Computed values

lithium fluoride LiF (Fm3̄m), under biaxial strain of +1.6% in the (110) plane / DFT-LDA / volume: 7.9 Å³ per atom [expt.: unstrained LiF (Fm-3m): volume 8.17 Å³/atom (diffraction)]
Ge2Sn4Se5Te (P3m1), -1.5% biaxial strain in the (11-20) plane / GGA-PBEsol / volume: 25.0 Å³ per atom
lutetium scandium cobalt carbide LuSc₂Co₃C₆ (C2) / r2SCAN+rVV10 / volume: 10.6 Å³ per atom
SrLaGa4 (I-4m2) / DFT-LDA / volume: 23.0 Å³ per atom
TaRuIrCo intermetallic (Pmmm) / SevenNet-l3i5 (machine-learned potential) / volume: 14.3 Å³ per atom
LiH₂PO₃S (Cm) / HSE06 hybrid DFT / volume: 12.4 Å³ per atom
ordered Ga₀.₇₅Al₀.₂₅Sb (Amm2), ε_[001] = +1.2%, uniaxial / DFT-LDA / volume: 28.1 Å³ per atom
Li2BaTiO4 (I-42m) / rigid-ion Morse (force field) / volume: 13.4 Å³ per atom
IrAl intermetallic (P4/mmm) / r2SCAN meta-GGA / volume: 13.4 Å³ per atom
ZrO2 (P42/nmc), at 15 GPa / GGA-PBEsol / volume: 10.4 Å³ per atom [expt.: ZrO2 (P42/nmc) at ambient pressure: volume 11.13 Å³/atom (diffraction)]
MgTaPt₆ intermetallic (Cmmm) / r2SCAN meta-GGA / volume: 15.5 Å³ per atom
AgRhPt₂Al₄ intermetallic (P4mm) / r2SCAN+SOC / volume: 14.5 Å³ per atom
ordered Cd₀.₇₅Mg₀.₂₅Se (R3m) / GGA-PBEsol / volume: 27.6 Å³ per atom
lanthanum copper antimonide LaCuSb (P6₃/mmc) / AM05 / volume: 24.0 Å³ per atom
Zr3S5Te (P3m1), +3% uniaxial strain along [11-20] / rVV10 / volume: 24.8 Å³ per atom
stannite Cu2CdSnSe4 (I-42m) / PET-OMat-S+D3(BJ) (machine-learned potential) / volume: 24.3 Å³ per atom [expt.: volume 24.26 Å³/atom (diffraction)]
Ca₃Ag₂Ga intermetallic (Cmmm) / WC / volume: 24.0 Å³ per atom
BiHBr₂ (P6₃/mmc) / r2SCAN+rVV10 / volume: 23.6 Å³ per atom
chalcopyrite CuInTe₂ / r2SCAN meta-GGA / volume: 30.3 Å³ per atom [expt.: volume 29.33 Å³/atom (diffraction)]
GaAl₃PAs₃ (Amm2) / PBEsol+D3(BJ) / volume: 21.8 Å³ per atom
Ti2Ru4IrAl3 (P4mm) / GGA-PBEsol / volume: 13.6 Å³ per atom
Ba₂Sr₂Pd intermetallic (P4/mmm) / DFT-LDA (remark: doubtful: the cell isn't fully relaxed) / volume: 38.6 Å³ per atom
cesium lanthanum thallium iodide CsLaTl₂I₆ (R3) / HSE06 hybrid DFT / volume: 53.8 Å³ per atom
ZnPt₂In intermetallic (Pmm2) / r2SCAN meta-GGA / volume: 16.0 Å³ per atom